With GGA-PBEsol, we obtain for B1 strontium selenide (pressure: 8 GPa) an average volume per atom of 26 Å³ per atom. Experimentally, SrSe (Fm-3m) at ambient pressure has a volume of 30.23 Å³/atom (diffraction).